{"formula": "SrGe(BO3)2", "sg": "P21/c", "xc": "PBE0", "total magnetic moment per atom [Bohr magnetons per atom]": 0.00}
{"formula": "Tl4PbTe3", "sg": "R-3m, No. 166", "xc": "HSE06 hybrid DFT", "calculated E_gap [eV]": 0.44, "experiment": "Tl4PbTe3 (tetragonal, I4/mcm): band gap 0.19 eV (single crystal, ellipsometry / UV-vis diffuse reflectance)"}
{"formula": "CuSe6Cl2", "sg": "P-1", "xc": "r2SCAN+rVV10", "calculated direct gap Eg^dir [eV]": 0.58}
{"formula": "BaPtCl4", "sg": "P42/mmc, No. 131", "xc": "r2SCAN meta-GGA", "total magnetic moment per atom [Bohr magnetons per atom]": 0.00}
{"formula": "CsLiS", "sg": "P213, No. 198", "xc": "DD-r2SCANH with spin-orbit coupling", "calculated E_gap [eV]": 5.14}
{"formula": "NaLi5(CO3)3", "sg": "P1, No. 1", "xc": "the Bethe-Salpeter equation (on r2SCAN's bands)", "BSE-calculated electron–hole binding energy of the lowest-lying spin-singlet exciton [eV]": 3.394, "splitting between the lowest singlet and the first non-dark singlet [meV]": 2308, "E(S1) − E(T1) [meV]": 280.1}
{"formula": "GaBr", "sg": "Cmcm, No. 63", "xc": "r2SCAN+rVV10", "enthalpy of formation [eV atom⁻¹]": -0.52}
{"formula": "BaNiF5", "sg": "P42/mmc, No. 131", "xc": "r2SCAN+U", "mass per unit volume [g/cm³]": 3.90, "decomposition energy ΔEd (compound minus competing phases) [meV/atom]": 73}
{"formula": "ScReB4", "sg": "P6/mmm, No. 191", "xc": "r2SCAN meta-GGA", "bulk elastic modulus [GPa]": 263}
{"formula": "tetragonal TmAgTe2", "xc": "HSE06 hybrid DFT", "remark": "4f levels left out", "calculated E_gap [eV]": 1.39}
{"formula": "RbTcN2", "sg": "I-42d, No. 122", "xc": "r2SCAN+rVV10", "mass per unit volume [g/cm³]": 4.81, "decomposition energy ΔEd (compound minus competing phases) [meV/atom]": 10, "cohesion energy [eV atom⁻¹]": 4.59, "electronic density of states at the Fermi level N(EF) [per eV per atom]": 0.43}
{"formula": "Cs2Li2TiTe4", "sg": "P42/mcm, No. 132", "xc": "GGA-PBE", "total magnetic moment per atom [Bohr magnetons per atom]": 0.00}